Calculated properties

L10 PtCo, -2% uniaxial deformation along [001] by revTPSS → magnetic moment 1.14 μB/atom [expt.: unstrained PtCo (P4/mmm): net moment 1.2 μB/atom]
HfK2Cl2I4 (C2/m, no. 12), +1.2% uniaxial deformation along [001] by HSE06 → computed smallest direct gap 3.047 eV
Al4SeS3Cl4 (P3m1, no. 156) by HSE06+D3 → highest zone-centre vibration of the computed cell 586.1 cm⁻¹, energy of mixing from AlSCl and AlSeCl in the P3m1 structure 1.920 meV/atom
NbZrHfTe6 (P3m1, no. 156) by r2SCAN+rVV10 → computed band gap 0.00 eV
Rb2SeCl4IBr (I4mm, no. 107) by EV93 → electron effective mass 0.52 m_e
BiSbSeTe2 (P2/m, no. 10) by LDA → volume 30.1 Å³/atom
InCsS2 (R-3m, no. 166) by PET-MAD-S 1.6 (machine-learned potential) → formation energy -1.12 eV/atom
YCu3P2 (P-3m1) by PET-OMAD-S (machine-learned potential) → lowest optical phonon at the zone centre (negative if imaginary) 98.44 cm⁻¹